In the lab, Cr (bcc, Im-3m) shows a mean surface energy of 2.32 J/m² (value for 0 K). Within WC, the (111) surface of Cr (Im-3m) (6.5 Å film) (remark: doubtful: it includes the strain energy of another functional's geometry) is found to have a surface energy σ of 3.87 J m-2.
A (010)-oriented surface of monoclinic BaSeS (Cc, #9) (4.8-Å-thick slab) was studied in PBE+D3, where its VBM depth below vacuum equals 5.28 eV.
Within r²SCAN, orthorhombic HfSnS4 (Imma, #74) is found to have an electron effective mass m* of 0.24 m₀.
orthorhombic Hf4CN (Cmmm, #65) was studied in SevenNet-l3i5 (machine-learned potential), where its formation energy per atom equals -0.94 eV per atom.
A 2D slab of hexagonal MoSeTe (P63mc, #186) (3 ML) was studied in rev-vdW-DF2 (remark: doubtful), where its VBM depth below vacuum equals 5.73 eV.
rhombohedral ScZnInO4 (R3m, #160) was studied in LDA, where its lattice parameter a equals 3.362 Å and its lattice parameter c equals 26.05 Å.
Within GGA-PBEsol, a (110)-oriented film of InAs (approximately 9 Å thick, with Sb on the outermost As sites) is found to have a VBM depth below vacuum of 4.45 eV.
Within GGA-PBE, Pd substituting for Ag (site 2 of 3) in AuAg5 (P-3m1) (1 in 20) (remark: doubtful) is found to have a D(E) averaged from about 0.4 eV below to about 0.4 eV above E_F of 0.259 states/eV per atom.
In experiments on TiB2 (P6/mmm), the work function is 3.95 eV (Richardson constant A = 35 A/cm2/K2, thermionic emission). Within r²SCAN, a (11-20)-oriented surface of AlB2-type TiB2 (10.6-Å-thick slab) is found to have a vacuum work function of 4.75 eV.
The point defect Si_Hf (site 1 of 2) in orthorhombic ordered Hf0.75Zr0.25O2 (Amm2, #38) (on 1 of 6 sublattice sites) was studied in r²SCAN, where its calculated largest E_g near the Fermi energy equals 4.353 eV and its calculated E_LUMO − E_HOMO equals 4.353 eV.
Experiment gives Nb (Im-3m) a volume of 18.07 Å³/atom (diffraction). Nb was studied in GGA-PBEsol, where its volume equals 17.5 Å³/atom.
The (001) surface of NiSi (Pmmn) (18.7 Å film) was studied in GGA-PBEsol, where its surface energy σ equals 2.14 J m-2.